Computed values

Crystal	Space group	System	Method	Remark	Result	lab value
AlLu$_{2}$N$_{4}$Y	R3m, rhombohedral	-	r2SCAN+SOC	doubtful: it includes the strain energy of another functional's geometry	ΔE$_{f}$ -1.74 eV/atom	-
CSi5N8	I-4	-1% uniaxial strain along [001]	DFT-LDA	doubtful	direction-averaged hole mass m$_{h}$ (harmonic mean) 1.458 m_e	-
BaAg4PSb	R3m	-	PET-MAD-S 1.6 (machine-learned potential)	without LO-TO splitting	top zone-centre optical mode 221 cm^-1	-
BaHf$_{2}$O$_{6}$Sr	P4/mmm, tetragonal	uniaxial strain ∥ [001]: +2.4%	GGA-PBEsol	doubtful	direction-averaged hole mass m$_{h}$ (harmonic mean) 1.216 m_e	-
ZrSi	Cmmm	on the lattice of TiSi	GGA-PBE	-	electronic DOS in a window of about ±0.2 eV centered on the Fermi energy 0.342 states/eV per atom	-
ordered Sn$_{0.5}$Si$_{0.5}$C	P3m1, trigonal	+3% strain along [1-100], no Poisson relaxation	GGA-PBEsol	-	theoretical VBM–CBM gap 0.79 eV	-
MnFeCoNi5	Pmm2	+3.6% biaxial strain in the (001) plane	GGA-PBEsol	-	electronic DOS in a window of about ±0.2 eV centered on the Fermi energy 0.826 states/eV per atom; spin polarisation in the vicinity of the Fermi level -20.09 %; maximum atom-resolved spin moment 3.165 Bohr magnetons; E(ε) − E(0) 19.38 meV/atom; average in-plane stress (tensile positive) 7.131 GPa	-
Ga3AlSe6	Cm	-	SevenNet-0 (machine-learned potential)	doubtful: it relaxed to a cell whose proportions differ from the given one's by over 8%	Hill shear modulus 9.93 GPa; Young's modulus E in the Hill approximation 24.93 GPa; VRH Poisson's ratio 0.256; longitudinal acoustic velocity (polycrystalline average) 2.603 km s⁻¹; S-wave velocity of the polycrystalline material 1.491 km s⁻¹; Debye temperature (elastic) 165.6 K	-
Ge$_{2}$Sc$_{2}$Te$_{5}$	P-3m1, trigonal	+2.25% shear deformation between [1-100] and [0001]	rev-vdW-DF2	-	E(ε) − E(0) 0.784 meV/atom; shear stress component 0.371 GPa	-
CoTa	P-6m2, hexagonal	-	GGA-PBEsol	-	net magnetic moment μ 0.38 μ_B/atom	-
AsBa$_{2}$LaO$_{6}$	Fm-3m, cubic	-	GGA-PBEsol	-	ΔE$_{f}$ -2.64 eV/atom	-
Cd2SeTe	Pmmn	-	DFT-LDA	-	theoretical VBM–CBM gap 0.00 eV	-
A-type gadolinia	-	-	DFT-LDA	-	theoretical VBM–CBM gap 2.78 eV	Gd2O3 (bixbyite, Ia-3): band gap 5.3 eV
beta-AlCo	-	-	GGA-PBEsol	-	longitudinal acoustic velocity (polycrystalline average) 7.458 km s⁻¹; S-wave velocity of the polycrystalline material 4.329 km s⁻¹; Debye temperature (elastic) 638.5 K	Debye temperature 630 K (calorimetric, adiabatic low-temperature calorimetry)
rubidium auride	Pm-3m, cubic	biaxially strained by +1.5% in the (001) plane	GGA-PBE	without LO-TO splitting	top zone-centre optical mode 58 cm^-1	-
Al$_{2}$BN$_{4}$Sc	Pm, monoclinic	-	HSE	-	theoretical minimum direct band gap 3.950 eV	-
InBr3	P63/m	on the lattice of LaBr3	BLYP	-	theoretical VBM–CBM gap 0.00 eV	-
KNaI2	R-3m	-1.5% biaxial strain in the (0001) plane	GGA-PBEsol	-	mean atomic volume 36.9 Å³ per atom	-
HfO$_{8}$Ti$_{2}$V	Cmm2, orthorhombic	under biaxial strain of +1% in the (100) plane, other dimensions fixed	GGA-PBEsol	doubtful	spin polarisation in the vicinity of the Fermi level 93.39 %; E(ε) − E(0) 2.959 meV/atom	-
N$_{6}$TaW$_{4}$Zr	P3m1, trigonal	biaxially strained by +1.5% in the (0001) plane	MACE-MPA-0 (machine-learned potential)	-	mean atomic volume 10.6 Å³ per atom	-
BiSbTe3	R3m	-	r2SCAN+D4	-	ΔE$_{f}$ -0.20 eV/atom	-
MnTiO2Br2	Pmm2	+2% uniaxial strain along [100]	rev-vdW-DF2	-	mean atomic volume 18.8 Å³ per atom	-
SnGeSeTe	R3m	-	DFT-LDA	without LO-TO splitting	top zone-centre optical mode 173 cm^-1	-
S$_{4}$SnZr	-	two-dimensional (2D) nanosheet, +1% equibiaxial in-plane strain	DFT-LDA	-	theoretical VBM–CBM gap 0.20 eV	-